DFT results

According to DFT (r2SCAN), ZnGaNO (Pmc21) has a calculated Eg^dir of 1.641 eV.
At the r2SCAN+SOC level, the (11-20) surface of FrZnAs (P-6m2) (8.5 Å film) shows a calculated Eg^dir of 1.359 eV.
According to DFT (PBEsol), Cd5OS4 (I-4m2) has a calculated Eg^dir of 0.647 eV.
According to HSEsol, a (311) thin film of lithium oxide (Li2O) (thickness ≈ 14 Å, Na substituted for the outermost Li) has a calculated Eg^dir of 2.590 eV.
According to HISS+SOC, PbGeTeO6 (No. 149) has a calculated Eg^dir of 4.533 eV and a direction-averaged hole mass mh (harmonic mean) of 0.594 m₀.
At the HSEsol level, the Ga2AlB2As5 (11-20) surface (No. 160) (thickness t = 7.5 Å) shows a calculated Eg^dir of 1.725 eV.
According to r2SCAN+rVV10, Rb2ZrCl2I4 (No. 12) has a calculated Eg^dir of 2.275 eV.
According to DFT (r2SCAN), the zinc blende cadmium selenide (110) surface (No. 216) (thickness t = 4.3 Å) has a calculated Eg^dir of 2.274 eV. Experimentally, bulk CdSe (zincblende, F-43m) has a band gap of 1.7 eV (300 K).
According to hybrid DFT (HSE06), the Ba3RhC3N3 (0001) surface (No. 176) (thickness t = 11.5 Å) has a calculated Eg^dir of 0.479 eV.
At the MS1 level, the (11-20) surface of KAuCl2 (P63/mmc) (5.0 Å film) shows a calculated Eg^dir of 4.157 eV.
According to HSEsol, the CsAgSnCl6 (11-20) surface (No. 149) (thickness t = 6.8 Å) has a calculated Eg^dir of 2.849 eV.
At the hybrid DFT (HSE06) level, the RbCuTe3 (001) surface (No. 15) (thickness t = 11.5 Å) (remark: doubtful) shows a calculated Eg^dir of 0.410 eV.
At the HSE12s level, a (110) slab of strontium pyrophosphate (Sr2P2O7) (No. 12) (thickness t = 11.4 Å) shows a calculated Eg^dir of 5.929 eV.
According to TASK, the Cs4KAu5 (110) surface (No. 123) (thickness t = 5.9 Å) has a calculated Eg^dir of 3.036 eV.
At the TASK level, the KClF6 (11-20) surface (No. 148) (thickness t = 3.7 Å) shows a calculated Eg^dir of 3.410 eV.
At the hybrid DFT (HSE06) level, CdZnSe2 (No. 31) shows a calculated Eg^dir of 1.806 eV. In experiments on CdZnSe2 (alloy, F-43m), the band gap is 2.1 eV (experimental value quoted from Adachi's 2009 compilation).
At the sX-LDA level, a sheet of Ga2SeS (Pmn21) (1 layer) shows a calculated Eg^dir of 2.716 eV.
According to hybrid DFT (HSE06), a (11-20) slab of strontium uranate (SrUO4) (No. 166) (thickness t = 7.8 Å) has a calculated Eg^dir of 3.591 eV.
At the HISS+SOC level, the (010) surface of AgCdAlTe3 (Cm) (6.6 Å film) shows a calculated Eg^dir of 2.053 eV.
According to HISS, RbTlS (C2/m) has a calculated Eg^dir of 2.495 eV.
At the HSE06@PBE level, the (100) surface of ferruccite (NaBF4) (Cmcm) (3.4 Å film) shows a calculated Eg^dir of 9.764 eV.
According to hybrid DFT (HSE06), the (010) surface of GaAlN2 (Pna21) (9.4 Å film) has a calculated Eg^dir of 3.734 eV.
At the HISS level, RbK5P2 (No. 156) shows a calculated Eg^dir of 1.102 eV.
According to hybrid DFT (HSE06), the In2AlN3 (100) surface (No. 119) (thickness t = 10.1 Å) has a calculated Eg^dir of 1.630 eV.
According to DFT-LDA, the Rb2PbO3 (110) surface (No. 62) (thickness t = 7.9 Å) has a calculated Eg^dir of 1.639 eV.
At the HSE12s+SOC level, the (100) surface of CdHgOSe (Pca21) (10.0 Å film) shows a calculated Eg^dir of 1.244 eV.
At the r2SCAN+D3(BJ) level, a nanosheet of LaHCl2 (No. 160) (2-layer stack) shows a calculated Eg^dir of 4.845 eV.
At the hybrid DFT (HSE06) level, ScSeS (No. 4) (remark: doubtful) shows a calculated Eg^dir of 1.540 eV.
At the HISS level, the MgZnTe2 (100) surface (No. 33) (thickness t = 11.4 Å) shows a calculated Eg^dir of 3.291 eV.
According to DFT (r2SCAN), Ag2ZrCl6 (R-3) has a calculated Eg^dir of 2.884 eV.
According to hybrid DFT (HSE06), the SrLaAgSTe2 (010) surface (No. 63) (thickness t = 21.6 Å) has a calculated Eg^dir of 1.789 eV.
At the DFT (PBEsol) level, MgLu2TiO6 (P21/c) shows a calculated Eg^dir of 3.505 eV.